Calculations on tetragonal ordered NaMnP0.25As0.75 (space group P4mm) with PBE yield a net magnetization of 0.00 μB per atom.
With PBE+D3(BJ), we obtain for trigonal Mo2 S8 Ti1 W1 (space group P3m1) a density ρ of 5.373 g/cm3, an average nearest-neighbour interatomic distance of 2.404 Å, an a-axis lattice constant of 3.182 Å, a cell parameter along the c axis of 23.96 Å and an average distance from the Ti site to its 6 nearest neighbors of 2.394 Å.
Calculations on orthorhombic Ge3 Hf1 O8 (space group Amm2) with PBE (remark: doubtful: it includes the strain energy of another functional's geometry) yield a formation energy per atom of -1.87 eV per atom.
Calculations on orthorhombic Fe3 Nd3 Si8 (space group Immm) with PBE yield a formation energy per atom of -0.44 eV per atom.
With GFN1-xTB (tight binding), we obtain for cubic ordered Al0.75In0.25As (space group P-43m) (remark: without LO-TO splitting) a highest phonon wavenumber at q = 0 (without LO–TO splitting) of 355 cm-1.
With PBE, we obtain for delafossite copper indium oxide (space group R-3m) (-2% [0001] uniaxial strain) an a-axis lattice constant of 3.388 Å, a cell parameter along the c axis of 17.17 Å, a density ρ of 6.139 g/cm3, an average nearest-neighbour interatomic distance of 1.927 Å, a shortest Cu–neighbor distance in the first coordination shell of 1.832 Å and a longest Cu–X distance (X = first-shell neighbor) of 1.832 Å. Experiment gives unstrained CuInO2 (3-layer polytype, R-3m) a = 3.29, c = 17.39 Å (powder).
With revPBE, we obtain for monoclinic Ni1 Pt1 Si4 Ti2 (space group Pm) (remark: doubtful: it includes the strain energy of another functional's geometry) a formation energy per atom of -0.45 eV per atom.
With PBE, we obtain for α-germanium nitride (+2% [0001] uniaxial strain) a mean transverse normal strain of -0.462 %.
With PBEsol, we obtain for Cu2In2S3Se (space group C2) (+1% uniaxial strain along [010], other dimensions held) (remark: without LO-TO splitting) a highest phonon wavenumber at q = 0 (without LO–TO splitting) of 306 cm-1.
Calculations on monoclinic O6 Si2 Sn1 (space group C2/c) (-1% isotropic strain within the (100) plane) with PBEsol yield a longest O–X distance (X = first-shell neighbor) of 1.679 Å and a strain component in the direction normal to (100) of 0.670 %.
Calculations on orthorhombic ordered Mg0.5Zn0.5S0.75Se0.25 (space group Amm2) (+2% biaxial strain in (100), no Poisson relaxation) with PW91 yield a directionally averaged hole effective mass (harmonic mean) of 0.507 mₑ.
Calculations on defect chalcopyrite mercury gallium selenide (+0.75% [001] uniaxial strain) with LDA yield a me* of 0.09 mₑ.
With PBEsol, we obtain for hexagonal ErSi2 (erbium disilicide) (space group P6/mmm) (+2% uniaxial deformation along [0001], cell otherwise fixed) (remark: doubtful: the cells may be in different spin or electronic states, so their differences needn't come from the stated change) an electronic DOS in a window of about ±0.2 eV centered on the Fermi energy of 3.439 states/eV per atom, a Fermi velocity averaged over the Fermi surface of 0.591 10⁵ m/s, a spin polarisation near the Fermi level of -90.20 %, a largest atomic spin magnetic moment of 2.372 μB and a total energy per atom referenced to zero strain of 34.69 meV per atom.
With PBEsol, we obtain for Al3GaS6 (space group R3) a formation energy per atom of -0.97 eV per atom.
Calculations on hexagonal Cu1 Ru3 (space group P-6m2) with PBE (remark: doubtful: it includes the strain energy of another functional's geometry) yield a formation energy per atom of 0.14 eV per atom.
With rVV10, we obtain for orthorhombic Al1 B3 N4 (space group Amm2) an a-axis lattice constant of 2.651 Å, a b lattice parameter of 13.18 Å, a cell parameter along the c axis of 9.427 Å, a density ρ of 2.328 g/cm3 and an average nearest-neighbour interatomic distance of 1.518 Å.